crystal	space group	system	functional	remark	result	expt.
Nb3VNi8	Immm	-	PET-OMat-S (machine-learned potential)	-	average volume per atom 12.9 Å^3/atom	-
copper germanium sulfide (Cu2GeS3)	Imm2	-	PET-OMAD-S (machine-learned potential)	-	K_0 83 GPa	-
ordered Cs0.5K0.5NaTe	P-3m1	-	GGA-PBEsol	-	theoretical E_g^dir 1.912 eV	-
NiAl	P213	-	SevenNet-l3i5 (machine-learned potential)	-	minimum optical phonon frequency ω_min at the Γ point (imaginary modes negative) 149.8 cm^-1	-
magnesium indium selenide (MgIn2Se4)	I-42m	-	HISS	-	average volume per atom 28.4 Å^3/atom	-
Ga2AlNAs2	I-4m2	at 10 GPa	r²SCAN	-	volume strain ε_V -8.270 %	-
SrPdP	I4_1md	-	DFT-LDA	-	average volume per atom 20.5 Å^3/atom	-
Sc2HfSe4	Cmmm	-	r²SCAN	-	density of states N(E) averaged over approximately E_F ± 0.2 eV 0.476 states/eV per atom	-
delafossite silver aluminate	R-3m	uniaxial [1-100] strain of -2.25%	HSE	-	theoretical E_g^dir 4.125 eV	-
TaNbO2Br4I2	Cm	-0.8% uniaxial strain along [001]	r2SCAN+D3(BJ)	-	minimum optical phonon frequency ω_min at the Γ point (imaginary modes negative) -123.3 cm^-1	-
InGa3Sb3As	Pmm2	-	HSE	-	theoretical band gap E_g 0.21 eV	-
NaAgHgGeSSe3	P1	-	GGA-PBEsol	without LO-TO splitting	highest-frequency Γ mode without LO–TO splitting 357 cm^-1	-
PtZnSi	P4/nmm	-	HSE	-	density of states N(E) averaged over approximately E_F ± 0.2 eV 0.316 states/eV per atom	-
CaMg2P2	P-3m1	-	r2SCAN+rVV10	-	E_form -1.14 eV per atom	-
half-Heusler TiPtGe	F-43m	+0.8% biaxial strain in the (001) plane	r²SCAN	without LO-TO splitting	highest-frequency Γ mode without LO–TO splitting 250 cm^-1	-
CGeSi6	Cm	-	HSE	-	average volume per atom 17.5 Å^3/atom	-
ordered Cs0.5Rb0.5LiHgSe2	Cmm2	-	vdW-DF3-opt2	-	conduction-band effective mass 0.36 m_0	-
γ-silicon nitride	Fd-3m	-	OFR2	-	average volume per atom 8.4 Å^3/atom	Si3N4 (P63/m): volume 10.40 Å³/atom (295 K, diffraction)
AuCu3	Pmmm	-	r²SCAN	-	E_form -0.02 eV per atom	AuCu3 (L12, Pm-3m): formation enthalpy -26.8 kJ/mol
SrAs2SeS3	P1	-	MS-PBEl	doubtful	hole conductivity effective mass (directional harmonic mean) 1.821 m_0	-
Ag3AuSe2	R32	-1% uniaxial strain along [11-20]	GGA-PBEsol	-	minimum optical phonon frequency ω_min at the Γ point (imaginary modes negative) 55.72 cm^-1	-
ordered Ba0.5Ca0.5As	P-6m2	-	GGA-PBEsol	without LO-TO splitting	highest-frequency Γ mode without LO–TO splitting 223 cm^-1	-
Hf2TiS5Se	Cm	under uniaxial strain of +4.5% in the [100] direction, other dimensions fixed	PET-OMAD-S+D3(BJ) (machine-learned potential)	-	minimum optical phonon frequency ω_min at the Γ point (imaginary modes negative) 55.29 cm^-1	-
PtAgCu2	Cmmm	-	PET-OMat-S (machine-learned potential)	-	shear modulus (VRH average) 48.30 GPa; E_VRH 131.1 GPa; ν_H 0.357; polycrystalline longitudinal sound velocity 4.146 km s⁻¹; transverse sound velocity v_t of the polycrystalline aggregate 1.956 km s⁻¹; Debye temperature from elastic constants 271.0 K	-